First-principles data

MgSiO3 [#155] (under 4 GPa pressure) was studied in DFT (PBEsol) (remark: without LO-TO splitting), where its maximum zone-center phonon frequency (no LO-TO splitting) equals 830 cm^-1. In experiments on MgSiO3 (R-3) at ambient pressure, the highest zone-centre phonon is 802 cm⁻¹ (powder, 293 K, Raman spectroscopy).